Calculated properties

Calculations on CoPtPd2 in I-4m2 with DFT-r2SCAN yield a spin polarization P close to the Fermi level of -55.96 % and a largest on-site spin moment of 2.263 μB.
With DFT-PBEsol, we obtain for InAl5P3Sb3 in P3m1 (+1.6% biaxial strain in the (0001) plane, other dimensions held) an electronic density of states near the Fermi level (within about 0.4 eV) of 0.072 states/eV per atom, an elastic strain energy of 5.504 meV/atom and a ⟨σ∥⟩ (tension positive) of 2.137 GPa.
With optB86b-vdW, we obtain for CsPbBr3 in P4/mbm a hole conductivity effective mass (directional harmonic mean) of 0.234 m₀. Experiment gives CsPbBr3 (Pnma) a hole mass of 0.26 m_e (angle-resolved photoelectron spectroscopy).
Calculations on Sc2SbSe in R-3m with WC yield an electronic density of states near the Fermi level (within about 0.2 eV) of 0.503 states/eV per atom and an average electron speed at the Fermi level of 4.711 10⁵ m/s.
Calculations on FrAgSnCl2F4 in C2 (-0.8% biaxial strain in the (001) plane) with DFT-r2SCAN yield a V/N of 25.6 A^3/atom.
Calculations on Ca1 O6 Pb1 Sn2 in Fm-3m with WC (remark: doubtful: it includes the strain energy of another functional's geometry) yield a total-energy difference E − E_P4/mmm of 3.34 meV/atom.
With vdW-DF-cx, we obtain for Sc3 Tl1 in Pm-3m a formation energy from the elements of -0.22 eV per atom.
With HSEsol, we obtain for ordered Ga0.4Al0.3In0.3P0.4Sb0.6 in Cm (at 6 GPa) a theoretical lowest direct band-gap energy E_dir of 0.778 eV.
With DFT-PBEsol, we obtain for Mn2CoZnC in P4/mmm a formation energy from the elements of -0.06 eV per atom.
Calculations on Mg2PtPd3 in Cmmm (+2.25% biaxial strain in the (001) plane) with HSE12s yield a V/N of 15.5 A^3/atom.
Calculations on Bi1 Hg2 In1 Sr1 in C2/m (+2% biaxial strain in the (010) plane) with DFT-r2SCAN yield a lattice parameter a of 13.06 Å, a cell parameter along the b axis of 5.035 Å, a lattice parameter c of 10.41 Å, a volumetric mass density of 9.011 g/cm3, a nearest-neighbor distance averaged over all atoms of 3.009 Å and a minimum first-shell coordination distance d_min of Sr of 3.382 Å.
With PET-OMat-S (machine-learned potential), we obtain for Ag2 Mo1 in Cmcm a lowest optical-branch frequency at the BZ center (negative for an imaginary mode) of -89.53 cm^-1.